DFT results

PET-OMAD-S (machine-learned potential) gives Cs2MgI4 [I4/mmm] a volume of 44.4 Å³/atom. MEAM (force field) gives CoNi2 [Immm] a volume of 11.0 Å³/atom. HSE06 predicts that TiNb2Mo4Al [C2/m] has a volume of 15.9 Å³/atom. r²SCAN predicts that ordered Cd0.8Hg0.2Te0.4Se0.6 [Cm] has a volume of 31.5 Å³/atom. PET-OMat-S+D3(BJ) (machine-learned potential) predicts that 4H-AgI [P6_3mc] has a volume of 31.2 Å³/atom. Experimentally, AgI (P6mm) has a volume of 34.45 Å³/atom (diffraction). r²SCAN gives Hf3NbO [R-3m] a volume of 17.4 Å³/atom. r²SCAN predicts that TeO3 [R-3c] has a volume of 11.5 Å³/atom. As measured, it has a volume of 11.27 Å³/atom (diffraction). MACE-MPA-0+D3(BJ) (machine-learned potential) predicts that InGa2TeSe2 [Cm] has a volume of 27.7 Å³/atom. HSE06 predicts that AlGe2Sb [I-42d] has a volume of 26.5 Å³/atom. PET-OMat-S (machine-learned potential) predicts that Y2Sc4P2As3Sb [Cm] has a volume of 22.2 Å³/atom. PET-OMat-S (machine-learned potential) gives ordered AlTe0.75S0.25 [Pm-3m] a volume of 23.6 Å³/atom. r²SCAN gives TiW2NbO8 [Imm2] a volume of 11.2 Å³/atom. r²SCAN predicts that Fe4Pt4Ni5 [I4/m] has a volume of 12.7 Å³/atom. MACE-MPA-0 (machine-learned potential) gives RuCo6Rh2 [Immm] a volume of 12.2 Å³/atom. r²SCAN predicts that Ni3Fe4Cu [Cmmm] has a volume of 11.3 Å³/atom. MACE-MPA-0 (machine-learned potential) predicts that CsSrBr3 [R3c] (remark: doubtful) has a volume of 42.5 Å³/atom. PBEsol gives PrAlO3 [R-3c] a volume of 10.5 Å³/atom. In the lab, it shows a volume of 10.78 Å³/atom (diffraction). HSE06 gives ordered Cu2MgSi0.5Ge0.5Se4 [Amm2] a volume of 22.5 Å³/atom. r²SCAN gives Ti2NbCo4Ag [P2/m] (remark: doubtful) a volume of 13.5 Å³/atom. r²SCAN gives Sc2IrNiPt2 [C2/m] a volume of 16.1 Å³/atom. PBEsol predicts that AgNbS3 [Cmcm] has a volume of 17.9 Å³/atom. PBEsol gives Fe7Co [Fmmm] (remark: doubtful) a volume of 10.1 Å³/atom. r²SCAN gives ZrNiSi2 [Cmcm] a volume of 14.5 Å³/atom. PBEsol gives ordered SrCaSi0.75Ge0.25 [I4mm] a volume of 30.3 Å³/atom.